Calculated properties

orthorhombic CuMgF4 [Cmmm, No. 65]
functional: r²SCAN, with faces that a learned potential relaxed and DFT didn't
formation energy of a 5 nm nanoparticle from MLIP-relaxed slabs (no DFT relaxation): -2.739 eV/atom

Mg(NH2)2 [I-42d]
functional: r²SCAN+rVV10
atomic volume: 9.8 A^3/atom
measured: Mg(NH2)2 (I41/acd): volume 9.67 Å³/atom (diffraction)